First-principles data

At the DFT-HSE06 level, copper aluminum diselenide in #84 (ε_biax = +1.5% in the (001) plane) (remark: without LO-TO splitting) shows a maximum zone-center phonon frequency (no LO-TO splitting) of 441 1/cm.

At the PET-MAD-S 1.6 (machine-learned potential) level, NbWAu8 in Cmmm (remark: without LO-TO splitting) shows a maximum zone-center phonon frequency (no LO-TO splitting) of 206 1/cm.

According to DFT-HSE06, Ru5Ge in P-3m1 (remark: without LO-TO splitting) has a maximum zone-center phonon frequency (no LO-TO splitting) of 240 1/cm.

At the DFT-PBEsol level, CuPtLaCa in #156 (remark: without LO-TO splitting) shows a maximum zone-center phonon frequency (no LO-TO splitting) of 207 1/cm.

At the DFT (LDA) level, HfNb3C4 in Pm-3m (remark: without LO-TO splitting) shows a maximum zone-center phonon frequency (no LO-TO splitting) of 657 1/cm.

According to DFT-r2SCAN, AlGa₂Sb₃ in #186 (remark: without LO-TO splitting) has a maximum zone-center phonon frequency (no LO-TO splitting) of 328 1/cm.

At the MACE-MPA-0 (machine-learned potential) level, AlPd₃ in #221 (remark: without LO-TO splitting) shows a maximum zone-center phonon frequency (no LO-TO splitting) of 215 1/cm.

According to DFT-PBEsol, AlSb in P63/mmc (+1% biaxial strain in the (0001) plane) (remark: without LO-TO splitting) has a maximum zone-center phonon frequency (no LO-TO splitting) of 295 1/cm. Measurements on unstrained AlSb (F-43m) find a highest zone-centre phonon of 319 cm⁻¹ (infrared reststrahlen reflectivity).

According to r2SCAN+D3(BJ), CdVBr₄ in #12 (remark: without LO-TO splitting) has a maximum zone-center phonon frequency (no LO-TO splitting) of 233 1/cm.

According to DFT-HSE06, CrNbN in #129 (shear strain of +4.5% between the [100] and [001] directions) (remark: without LO-TO splitting) has a maximum zone-center phonon frequency (no LO-TO splitting) of 599 1/cm.

At the MACE-MPA-0 (machine-learned potential) level, Zn₄YCd in #191 (remark: without LO-TO splitting) shows a maximum zone-center phonon frequency (no LO-TO splitting) of 163 1/cm.

According to PET-MAD-S 1.6 (machine-learned potential), Hf2ZrPd3Zn6 in Imm2 (remark: without LO-TO splitting) has a maximum zone-center phonon frequency (no LO-TO splitting) of 219 1/cm.